First-principles data

crystal & space group & case & experimental value & functional & remark & result \\
\hline
B2O3 & P-6 & - & - & a learned potential, on slabs that it relaxed and DFT didn't & - & mean surface energy of the equilibrium shape, from slabs that a learned potential relaxed and DFT didn't 0.63 J/m²; share of the equilibrium shape on its main form of face, from slabs that a learned potential relaxed and DFT didn't 73 %; flatness of the equilibrium shape, from slabs that a learned potential relaxed and DFT didn't 1; elongation of the equilibrium shape, from slabs that a learned potential relaxed and DFT didn't 3.27; sphericity of the equilibrium shape, from slabs that a learned potential relaxed and DFT didn't 0.79 \\
hexagonal Ga$_{3}$Ti$_{5}$ & P6$_{3}$/mcm, no. 193 & - & - & r²SCAN & - & magnetic moment 0.22 μB/atom \\
orthorhombic Ni$_{3}$O$_{20}$Ta$_{7}$ & Cmmm, no. 65 & - & - & r²SCAN & - & formation energy -2.71 eV/atom \\
triclinic GeO$_{32}$TiW$_{7}$Y$_{7}$ & P1, no. 1 & - & - & r2SCAN+U & the magnetic order is undecided & magnetic moment 0.02 μB/atom \\
orthorhombic I$_{3}$Tl (010) surface & Cmcm, no. 63 & against: TiO2 & - & HSE06, with the vacuum from r2SCAN+rVV10 & - & ionisation energy by HSE06 6.56 eV; electron affinity by HSE06 5.21 eV \\
tetragonal CaH$_{2}$ & P4$_{2}$/mnm, no. 136 & - & CaH2 (Pnma): formation enthalpy -182 kJ/mol (298 K) & HSE & - & formation energy -0.50 eV/atom \\
α-Y2Si2O7 & P-1 & - & volume 11.89 Å³/atom (diffraction) & r2SCAN+rVV10 & - & volume 12.1 Å³/atom \\
cubic ordered In$_{0.25}$Ga$_{0.75}$As & P$\bar{4}$3m, no. 215 & - & - & HSE06+D3 & - & formation energy -0.37 eV/atom \\
rhombohedral HfNb$_{3}$O$_{6}$ & R$\bar{3}$, no. 148 & - & - & r²SCAN & - & formation energy -2.91 eV/atom \\
triclinic OSe$_{3}$Te & P1, no. 1 & - & - & r2SCAN+D4 & - & volume 26.1 Å³/atom \\
orthorhombic BeNiW (010) surface & Imma, no. 74 & spin-paired calculation & - & r²SCAN & - & work function 4.33 eV \\
triclinic Nb$_{6}$O$_{24}$Sc$_{5}$Zn & P1, no. 1 & - & - & r²SCAN & - & largest atomic moment 0.11 μB \\
Co3O4 & Fd-3m & (111) surface & - & r2SCAN+U & - & surface energy 2.24 J/m2 \\
orthorhombic Fe$_{2}$Ge$_{2}$Mn & Pmma, no. 51 & - & - & r²SCAN & - & formation energy -0.05 eV/atom \\
rhombohedral CsHf$_{3}$N$_{5}$Zr & R3m, no. 160 & - & - & r2SCAN+rVV10 & - & density 10.03 g/cm³; energy above competing phases 44 meV/atom; cohesive energy 6.81 eV/atom; states at Fermi level 0.18 per eV per atom \\
Bi7SnSi5O20(AsO4) & P1 & - & - & r²SCAN & - & hole self-trapping energy 1.01 eV; depth of the self-trapped hole's level 2.07 eV \\